First-principles data

OsSi2 (Cmce) by a learned potential, quasi-harmonic to first order, on a structure that the potential relaxed and DFT didn't → α_c (300 K, MLIP) 5.6 ×10⁻⁶ K⁻¹
NiFeAs6 (Pn-3) by r2SCAN → volume per atom 17.5 Å³ per atom
ZrAuAl (F-43m), temperature: 300 by r2SCAN → lattice thermal conductivity along the most conductive direction at room temperature (BTE, r2SCAN) 19.68 W/m·K, average lattice thermal conductivity κ_L at room temperature without isotope scattering (Boltzmann transport equation, r2SCAN) 19.91 W/m·K, four-phonon (4ph) share of scattering among the phonons responsible for heat transport at room temperature from the Peierls–Boltzmann equation in r2SCAN 4.3 %, κ-weighted median phonon MFP (r2SCAN, BTE, 300 K) 244.1 nm, lattice thermal conductivity κ_a at room temperature from r2SCAN BTE calculations 19.68 W/m·K, phonon thermal conductivity along b at room temperature from r²SCAN Boltzmann transport calculations 19.68 W/m·K
NbTi4Li3O12 (R3) by r2SCAN → crystal density 4.10 g/cm³, energy above the convex hull of competing phases 14 meV atom⁻¹, atomization energy per atom 6.24 eV atom⁻¹
OsW2Ti (F-43m) by r2SCAN → rigidity modulus 147 GPa, elastic modulus 376 GPa
WSr2O5 (Pnma) by r²SCANh, of the electrons alone, at long wavelengths → optical anisotropy Δn 0.066, optical index n 1.980
SnIn3O6 (R-3) by r2SCAN → crystal density 6.59 g/cm³, energy above the convex hull of competing phases 41 meV atom⁻¹, atomization energy per atom 4.52 eV atom⁻¹
α-TaBiO4 by HSE06 → calculated smallest direct gap 4.57 eV, calculated band gap with SOC 4.26 eV, crystal density 9.05 g/cm³, energy above the convex hull of competing phases -34 meV atom⁻¹; vs experimental value: TaBiO4 (phase not stated): band gap = 2.7 eV, density = 9.149 g/cm³ (from XRD lattice parameters); TaBiO4 (P-1): band gap = 3.06 eV (powder, UV-vis diffuse reflectance)
VO2 (P4/nmm) by r²SCAN+D4 → rigidity modulus 57 GPa, elastic modulus 147 GPa
ULi3O3N (P63/mmc) by r2SCAN → crystal density 5.74 g/cm³, atomization energy per atom 5.18 eV atom⁻¹
AgAs2 (P21/c) by r2SCAN → electronic dielectric constant used for the polaron calculation 16.23
MoCrO3 (R3c) by r²SCAN+U → formation enthalpy -2.12 eV atom⁻¹
Tb2ScSe3 (P-3m1) by r2SCAN → rigidity modulus 37 GPa, elastic modulus 97 GPa
TcTa3 (P4/mmm), (114) face by r2SCAN → surface energy γ 3.19 J m⁻²
CdCuGe3As5 (Cc) by r²SCAN+rVV10 → formation enthalpy -0.08 eV atom⁻¹
Be3GeS5 (C2221), temperature: 300, grain: 20 by HSE06 → lattice contribution to the thermal conductivity at room temperature, maximum over all directions (Boltzmann transport, HSE06) 25.10 W/m·K, isotropic average of κ_l at room temperature in the absence of isotopic disorder (HSE06 Boltzmann transport calculation) 25.42 W/m·K, relative weight of the four-phonon channel in the scattering of phonons that carry heat, from HSE06-based Boltzmann transport at room temperature 3.0 %, phonon mean free path at which the normalized cumulative κ_L reaches 0.5 (BTE with HSE06, T = 300 K) 195.8 nm, a-axis lattice thermal conductivity at room temperature (BTE, HSE06) 21.94 W/m·K, HSE06-BTE κ_l ∥ b at room temperature 24.38 W/m·K
Mn2MoVSi2 (P-62m) by r2SCAN → net magnetization 0.00 μ_B/atom
Re2CaO8 (P-3) by r2SCAN → static dielectric constant κ 5.8
Ni3Ba4O9 (P321) by r²SCANh → formation enthalpy -2.11 eV atom⁻¹
WInZnLiN4 (Pc) by HSE06 → formation enthalpy -0.33 eV atom⁻¹
YGeAsO6 (P-31c), (10-12) face by r2SCAN → IP 7.16 eV
Mg3K2Te4 (P1) by r²SCAN+rVV10 → lowest zone-centre optical mode frequency 43 cm-1, highest zone-centre phonon wavenumber with the longitudinal-optical (LO) correction 319 cm-1, mean infrared-active phonon frequency 83 cm-1
Al4RuMo2B2 (Cmmm) by r2SCAN → B_0 208 GPa
ClF (I4mm), (100) face by r²SCAN+rVV10 (remark: perhaps lowered by a distortion) → surface energy γ 0.01 J m⁻²